GGA-PBE run on Pb3 S1 Se1 Te1(11-20) surface (space group P3m1), 6.6 Å thick layer finished: calculated smallest direct gap = 0.922 eV
HSE06@PBE run on wurtzite MgTe(10-10) surface, 7.9 Å thick layer finished: calculated smallest direct gap = 3.297 eV; vs observed: bulk MgTe (β, wurtzite, P63mc): band gap = 3.49 eV (direct)
PBE+D3(BJ) run on epsilon-InSe, atomically thin sheet, 3 ML finished: calculated smallest direct gap = 0.830 eV; vs observed: InSe (P-6m2): optical gap = 2.84 eV (film, 1 layer, 300 K, photoluminescence)
GGA-PBEsol run on chalcopyrite ZnSiP2 finished: calculated smallest direct gap = 1.166 eV; vs observed: smallest direct gap = 3.03 eV (80 K, thermoreflection)